Calculated properties

formula, symmetry, case, method, remark, result, observed
Cl6Cs2Ru, Fm-3m, "(110) slab, film thickness 7.2 Å", AM05, -, largest spin moment on one atom 1.349 μB, -
MoNiP2Sr, I-4m2, "(100) slab, film thickness 3.9 Å", PBEsol, "doubtful: differences from other cells or methods may come from unequal k-meshes, smearings or other settings", largest spin moment on one atom 0.994 μB, -
LaO4Ta, Cmc21, "palladium atom occupying a tantalum lattice site (PdTa), dopant: Pd, 12.5%", Hartree-Fock, "doubtful: the cells may be in different spin or electronic states, so their differences needn't come from the stated change", largest spin moment on one atom 0.913 μB, -
CrO2, Pnma, -, M06-SX, -, largest spin moment on one atom 2.335 μB, -
Cl2MnO2Sn2, C2/m, "sheet, 1 ML", HSE06, not the ground state, largest spin moment on one atom 4.351 μB, -
AuCl6CuRb2, I4/mmm, "neutral gold vacancy (VAu), periodic cell with 40 atoms", r2SCAN, -, largest spin moment on one atom 0.431 μB, -
BaCoO5Ta, C2/c, "(010) slab, film thickness 9.5 Å", HSE06, -, largest spin moment on one atom 3.196 μB, -
C2CsNa, Pbcm, "neutral carbon vacancy (VC) (5-fold site), periodic cell with 32 atoms", PBEsol, "doubtful: differences from other cells or methods may come from unequal k-meshes, smearings or other settings", largest spin moment on one atom 1.405 μB, -
Bi2F8Ni, C2/m, "sheet, 1 ML", r2SCAN+rVV10, not the ground state, largest spin moment on one atom 1.750 μB, -
MnO4Ti, P2/c, -, PBEsol+SOC, not the ground state, "largest spin moment on one atom 2.657 μB; largest orbital moment on one atom, in size 0.021 μB", -
CuO4W, P21/c, -, r2SCAN, not the ground state, largest spin moment on one atom 0.691 μB, "CuO4W (triclinic cuproscheelite, P-1): ordered moment = 0.67 μB (for Cu)"
hexagonal LiO, P63/mmc, "Cr substituting for Li (site 1 of 2), 1 in 36", r2SCAN, -, largest spin moment on one atom 2.072 μB, -
O3VZn, P-1, "(001) slab, film thickness 19.9 Å", PBEsol, -, largest spin moment on one atom 0.816 μB, -
HfTi2VO8, -, "(001) film, about 10 Å thick (on the ordered crystal's own axes), with Se for the outermost O", HISS, -, largest spin moment on one atom 1.600 μB, -
Cl2O2Os, I4/mmm, -, HISS, -, largest spin moment on one atom 0.528 μB, -
Ba3IrO6, -, "(010) film, ~12 Å thick, indexed on the ordered crystal's axes, outermost O replaced by S", HSE06, -, largest spin moment on one atom 1.381 μB, -
tavorite FLiO4PV, -, "molybdenum atom occupying a vanadium lattice site (Mo_{V}) (site 1 of 2), dopant: Mo, 16.7%", HSE06, doubtful: two programs disagree under PBEsol, largest spin moment on one atom 1.956 μB, -
FeInO8Ta2, Cm, -, LAK, -, largest spin moment on one atom 4.176 μB, -
CeGaO3, Pnma, -, optPBE-vdW, -, largest spin moment on one atom 0.976 μB, -
F6NaRb2Ru, Fm-3m, -, HSE06, -, largest spin moment on one atom 0.863 μB, -
CaNi2P2O8, R-3, -, r2SCAN+rVV10, -, largest spin moment on one atom 1.696 μB, -
O3W, P-421m, "gold atom occupying a tungsten lattice site (AuW), dopant: Au, 12.5%", r2SCAN, -, largest spin moment on one atom 0.114 μB, -
RbNiC2N2Br, I4/mmm, -, LDA+U, -, largest spin moment on one atom 1.702 μB, -
Rb2TlTb3S6, C2/m, -, HISS, -, largest spin moment on one atom 5.986 μB, -
F6MoZn, -, sheet, r2SCAN, -, largest spin moment on one atom 1.262 μB, -
AsSY, Pnma, "phosphorus atom occupying a sulfur lattice site (PS), site fraction 1/16", PBEsol, -, largest spin moment on one atom 0.339 μB, -
MnAlSi, I4mm, "(110) surface, 8.5 Å film", r2SCAN, -, largest spin moment on one atom 2.520 μB, -
TiMn2O6, P-31m, -, PBEsol, not the ground state, largest spin moment on one atom 2.446 μB, -
BaCrO7P2, P-1, -, HSE06, -, largest spin moment on one atom 3.715 μB, -
wurtzite MnSe, -, -, r2SCAN+SOC, not the ground state, "largest spin moment on one atom 4.499 μB; largest orbital moment on one atom, in size 0.004 μB", -
CaCr2O6, C2/m, -, r2SCAN, -, largest spin moment on one atom 1.081 μB, -
Ce2Pt5RhB2, I4/mmm, -, PBEsol, -, largest spin moment on one atom 0.550 μB, -